First-principles data

- ScTaO4 in I41/a: r2SCAN meta-GGA calculated smallest direct gap 4.653 eV
- CaHfSi₂O₇ in C2, no. 5: DFT (PBEsol) bulk modulus 145 GPa
- MgPb₃SnS₅ in R3m, no. 160, -3.6% strain applied along the [0001] axis: r2SCAN meta-GGA volume 24.1 Å³/atom
- TiPb in Cmcm: HISS volume 21.4 Å³/atom
- BaPtZn in P6₃/mmc, no. 194: DFT (PBEsol) energy of formation -0.61 eV/atom
- Ag₆P₂O₆SeS in R3, no. 146: r2SCAN meta-GGA calculated smallest direct gap 1.383 eV
- InPbTe in R-3m, no. 166: rev-vdW-DF2 density of states within about 0.2 eV of the Fermi level 0.196 states/eV per atom
- LaPt₂Al in R-3m, no. 166: RPA@r2SCAN energy of formation -1.08 eV/atom
- Tl₂AsF₅ in I4mm, no. 107: GW (G₀W₀@LDA) calculated smallest direct gap 5.912 eV
- CsPbBr3 in Cmcm, +2.4% biaxial strain in the (010) plane: r2SCAN meta-GGA energy relative to the unstrained cell 2.958 meV/atom, mean in-plane stress, positive in tension 0.524 GPa
- HgAlTeI in P3m1, no. 156: HSE06 hybrid DFT energy of formation -0.51 eV/atom
- ZrNbAs in I4/mmm, +0.8% biaxial strain in the (001) plane: DFT (PBEsol) (remark: without LO-TO splitting) top optical phonon 276 cm-1
- titanium diantimonide in I4/mmm, no. 139: PET-OMat-S (machine-learned potential) volume 21.6 Å³/atom; vs experiment: TiSb2 (I4/mcm): volume = 21.51 Å³/atom (293 K, diffraction)
- ordered Rb₂Te₀.₅Se₀.₅ in P4/mmm, no. 123: SevenNet-0 (machine-learned potential) shear modulus (Hill average) 4.94 GPa, Young's modulus (Hill average) 13.07 GPa, elastic constant C11 18.27 GPa, elastic constant C12 9.20 GPa, elastic constant C13 8.40 GPa, elastic constant C33 22.24 GPa
- Y₂La₄Pd₃Pt₃ in I4/mmm, no. 139: DFT-LDA density of states within about 0.4 eV of the Fermi level 0.786 states/eV per atom
- ordered In₀.₅Ga₀.₅P₀.₂₅Sb₀.₇₅ in P3m1, no. 156: r2SCAN meta-GGA (remark: without LO-TO splitting) top optical phonon 328 cm-1